* perovskite potassium magnesium fluoride: PBEsol (remark: doubtful) directionally averaged hole effective mass (harmonic mean) 2.455 m0
* mixed-valence perovskite CsAuI$_3$: revPBE+D3(BJ) directionally averaged hole effective mass (harmonic mean) 0.144 m0
* Al1 N2 Sc1 (R3m): PBEsol (remark: doubtful) directionally averaged hole effective mass (harmonic mean) 2.230 m0
* zinc-blende boron phosphide (F-43m), +0.8% uniaxial deformation along [001]: PBEsol directionally averaged hole effective mass (harmonic mean) 0.279 m0, Voigt–Reuss–Hill shear modulus 162.1 GPa, modulus of elasticity (Hill average) 367.0 GPa, energy difference ΔE with respect to the unstrained lattice 0.715 meV per atom, tension-positive uniaxial stress 2.529 GPa; vs experiment: unstrained BP (F-43m): shear modulus = 136 GPa, Young's modulus = 362 GPa (polycrystal, nanoindentation)